We ran HISS on kesterite ZnAg2SiS4 (-0.8% uniaxial strain along [110]) and found that its theoretical smallest direct gap is 3.607 eV, its energy relative to the unstrained cell is 0.268 meV/atom and its uniaxial stress, positive in tension is -0.522 GPa. Experiment gives unstrained ZnAg2SiS4 (Pc) an optical gap of 3.28 eV (at an unstated temperature, by diffuse reflectance spectroscopy).
We ran SOGGA on Ca2NaPO [No. 123] and found that its volume is 18.4 Å³ per atom.
When Pd4Ca2SiGeSb2 [No. 38] is calculated with DFT (PBEsol), the lowest optical phonon at the zone centre (negative if imaginary) is 37.98 cm⁻¹.
When TlRbTeSe4 [No. 8] is calculated with DFT (PBEsol) (remark: doubtful), the static dielectric constant is 29.9.
We ran DFT-LDA on Sn3Zr2S7Se3 [No. 156] and found that its mean electron effective mass is 0.53 electron masses.
When AgBaSb [No. 187] is calculated with PET-OMAD-S (machine-learned potential), the bulk modulus is 41 GPa.
When TiZrHfS6 [No. 149] is calculated with rVV10, the hole mass (harmonic mean over directions) is 0.629 m_e, the shear modulus (Hill average) is 25.49 GPa, the Young's modulus (Hill average) is 63.22 GPa, the elastic constant C11 is 136.6 GPa and the elastic constant C12 is 29.52 GPa.
When SnPtS4 [P-3m1] (+4.5% uniaxial strain along [1-100], other dimensions held) is calculated with r2SCAN+D3(BJ), the mean distance to the nearest neighbour is 2.483 Å, the shortest distance from Pt to its first shell of neighbours is 2.410 Å and the longest distance from Pt to its first shell of neighbours is 2.444 Å.
When AlNiTa [No. 74] (on the lattice of TaAgAl) is calculated with HSEsol, the theoretical band gap is 0.00 eV.
When KICl2 [No. 194] is calculated with SCAN+rVV10 (remark: doubtful: it includes the strain energy of another functional's geometry), the formation energy is -1.34 eV per atom.
When antiperovskite Mn4N [Pm-3m] (at 3 GPa) is calculated with PBEsol+DMFT, the largest lasting moment of a d shell in the paramagnet is 3.829 μB and the largest instantaneous moment of a d shell is 3.928 μB.
We ran r2SCAN meta-GGA on WLaN3 [No. 26] (remark: without LO-TO splitting) and found that its highest zone-center phonon frequency is 963 cm⁻¹.
When Bi3Al5Se3 [No. 25] is calculated with MS1, the volume is 30.5 Å³ per atom.
When CaIn2O4 [Cmcm] (+1% biaxial strain in the (100) plane) is calculated with r2SCAN meta-GGA (remark: without LO-TO splitting), the highest zone-center phonon frequency is 614 cm⁻¹.
We ran r2SCAN meta-GGA on SnGe5Se5Te [No. 156] and found that its theoretical band gap is 0.41 eV.
When Ge5HfN8 [No. 166] is calculated with B3PW91, the theoretical band gap is 2.60 eV.